Calculated properties

MnPt₃ (Cmmm, No. 65) by r²SCAN => stiffness matrix element C11 335 GPa, stiffness matrix element C12 187 GPa, stiffness matrix element C13 156 GPa, stiffness matrix element C22 307 GPa, stiffness matrix element C23 198 GPa, stiffness matrix element C33 309 GPa
Cd₄AsTe₂I (I4̄2m, No. 121) by r2SCAN+rVV10 => stiffness matrix element C11 46.9 GPa, stiffness matrix element C12 34.5 GPa, stiffness matrix element C13 34.5 GPa, stiffness matrix element C33 50.8 GPa, stiffness matrix element C44 16.8 GPa, stiffness matrix element C66 17.1 GPa
Co₂TiSe₃ (P2₁/m, No. 11) by r2SCAN+rVV10 => atomic volume 19.5 Å3/atom
K₂BaPbF₆ (P2₁/c, No. 14) by r²SCAN => formation energy -3.13 eV atom⁻¹
C₁₄H₁₁Cl₂NO (Cc, No. 9) by r2SCAN+rVV10 => mean C Bader volume 10.1 Å3, mean H Bader volume 6.2 Å3, mean O Bader volume 16.5 Å3, mean N Bader volume 14.0 Å3, mean Cl Bader volume 29.8 Å3
MnAl₂Se₃S (P1, No. 1) by r²SCAN => AFM ordering temperature (TN) 8.8 K, molecular-field ordering temperature 13 K, paramagnetic Curie temperature θp -22 K, magnon bandwidth 1.8 meV, maximum magnon velocity 1.4 km/s, minimum spin-wave velocity 0.32 km/s
PbZr(PO₄)₂ (C2/m, No. 12) by r²SCAN => effective mass of holes at an angle of 11° to [101̄] 1.8 m_0, hole effective mass along the b axis 3.3 m_0, effective mass of holes at an angle of 5° to [101] 5.0 m_0
Rh₃Ga (Imm2, No. 44) by r²SCAN => ωp 4.70 eV, root-mean-square Fermi velocity 3.46 ×10⁵ m/s, bulk resistivity × electron mean free path 8.66 ×10⁻¹⁶ Ω m², minimum plasma frequency 3.85 eV, maximum plasma energy ħω_p 5.82 eV, ρλ product along the best axis 6.12 ×10⁻¹⁶ Ω m²
Co₂Fe₃P₆TeO₂₄ (P1, No. 1) by r2SCAN+U => ⟨q_Bader⟩(Co) 1.52 e, ⟨q_Bader⟩(Fe) 2.07 e, ⟨q_Bader⟩(P) 3.89 e, ⟨q_Bader⟩(Te) 2.90 e, ⟨q_Bader⟩(O) -1.48 e
Au8AlGe2 (Immm) by r²SCAN => number of 5d electrons per gold atom in filled states 9.7, centroid of the occupied Au 5d PDOS (EF = 0) -4.95 eV, number of 3p electrons per aluminum atom in filled states 2.4, centroid of the occupied Al 3p PDOS (EF = 0) -4.74 eV, number of 4s electrons per germanium atom in filled states 1.7, centroid of the occupied Ge 4s PDOS (EF = 0) -8.64 eV
NaZnF₄ (P2₁/c, No. 14) by r2SCAN shifted to the HSE06 gap => calculated excess of the optical onset over the energy gap 0.04 eV, optical absorption edge at 10 μm⁻¹ (direct transitions only) 2.00 eV, absorption coefficient at 589 nm from direct transitions 27 per μm, η_max of an ideal 0.5 μm thick solar cell (direct transitions only) 22.6 %
Rb₂EuMgBi₂ (P4̄m2, No. 115) by r2SCAN+rVV10 => formation energy -0.72 eV atom⁻¹
MgTi₂O₂(PO₄)₂ (Fdd2, No. 43) by r2SCAN + spin-orbit coupling => r²SCAN bandgap including SOC 3.44 eV [measured: MgTi2O2(PO4)2 (P21/c): band gap = 3.37 eV (powder, diffuse reflectance)]
Ba₂VO₄ (P2₁/c, No. 14) by r2SCAN+U => n-type DOS effective mass 11 m_0, effective density of states in the conduction band at room temperature 9e+20 per cm³, ΔE to next CB (same spin) 0.00 eV, mh 19 m_0, mdh* 16 m_0, NV (300 K) 1.5e+21 per cm³
Sr2SeAt2 (P-3m1) by r2SCAN+rVV10 => energy above hull (E_hull) 20 meV per atom, theoretical density 5.58 g/cm^3, formation energy with SOC -1.848 eV atom⁻¹
KTlMnCl₄ (P2₁/m, No. 11) by r2SCAN+U+rVV10 => ⟨q_Bader⟩(K) 0.86 e, ⟨q_Bader⟩(Tl) 0.78 e, ⟨q_Bader⟩(Mn) 1.37 e, ⟨q_Bader⟩(Cl) -0.75 e
La2Ni3PtGe4 (P-4m2) by r²SCAN => magnetic moment on the platinum atom 0.16 Bohr magnetons
Rh2Ir (Immm) by r²SCAN => optical reflectivity R at 450 nm 77 %, optical reflectivity R at 550 nm 81 %, optical reflectivity R at 633 nm 80 %, optical reflectivity R at 650 nm 80 %
Ti₃PS₃ (I4₁32, No. 214) by r²SCAN => K/G 1.39, longitudinal wave velocity 6.79 km/s, speed of sound (transverse waves) 4.11 km/s, Debye sound velocity vD 4.55 km/s, ΘD 525 K, κ_min 1.3 W m-1 K-1
FeRh₂ (P3̄m1, No. 164) by r²SCAN => g(EF) 1.11 per eV per atom
Li₆CdTl₅ (Immm, No. 71) by r²SCAN => optical reflectivity R at 450 nm 84 %, optical reflectivity R at 550 nm 87 %, optical reflectivity R at 633 nm 90 %, optical reflectivity R at 650 nm 90 %
Mg₃Pd₂In₂ (R3̄m, No. 166) by r²SCAN => stiffness matrix element C11 146 GPa, stiffness matrix element C12 102 GPa, stiffness matrix element C13 30.7 GPa, stiffness matrix element C33 104 GPa, stiffness matrix element C44 24.5 GPa, stiffness matrix element C14 0.9 GPa
Ra₃In₂Bi₄ (C2/m, No. 12) by r2SCAN+rVV10 => real part ε1 of the complex permittivity for 633 nm light 11, imaginary part of the relative permittivity at 633 nm 13
SrCa2SnBr8 (P2/m) by r2SCAN+rVV10 shifted to the HSE06 gap => refractive index at 589 nm in a direction 45° from the a axis 1.96, 589 nm refractive index for polarization 45° off the c-axis 1.97, refractive index for 589 nm light polarised parallel to the b-axis 1.99
SnSb₂Te₄ (Cmcm, No. 63) by r2SCAN+rVV10 => number of 5s electrons per tin atom in filled states 1.9, centroid of the occupied Sn 5s PDOS (EF = 0) -6.30 eV, number of 5p electrons per tin atom in filled states 1.9, number of 5s electrons per antimony atom in filled states 1.9, centroid of the occupied Sb 5s PDOS (EF = 0) -9.00 eV, number of 5p electrons per antimony atom in filled states 2.7
Ni3PdSi4 (P21/m) by r²SCAN => stiffness matrix element C46 -8.7 GPa
TcH₃C₂O₂Cl₂ (P1̄, No. 2) by r2SCAN+rVV10 => maximum sphere-projected spin moment 0.79 Bohr magnetons
Mn2Pd8Sn (C2/m) by r²SCAN => stiffness matrix element C11 244 GPa, stiffness matrix element C12 133 GPa, stiffness matrix element C13 104 GPa, stiffness matrix element C22 204 GPa, stiffness matrix element C23 135 GPa, stiffness matrix element C33 247 GPa
Fr2MgFe(CN)6 (Fm-3m) by r²SCAN => energy spacing of the two uppermost valence bands 0.00 eV
Ca₂IrCu₃Sn₄ (P4̄m2, No. 115) by r²SCAN => ⟨q_Bader⟩(Ca) 1.44 e, ⟨q_Bader⟩(Ir) -1.28 e, ⟨q_Bader⟩(Cu) -0.40 e, ⟨q_Bader⟩(Sn) -0.10 e
MgZnTe2 (Pna21) by r2SCAN+rVV10 => effective electron mass in the c direction 0.15 m_0, electron effective mass along the b axis 0.18 m_0, conduction-band effective mass along a 0.19 m_0
C8H7CoN3OS2 (P-1) by r2SCAN+rVV10 => energy above hull (E_hull) 324 meV per atom, cohesive energy Ec 4.86 eV atom⁻¹, theoretical density 1.82 g/cm^3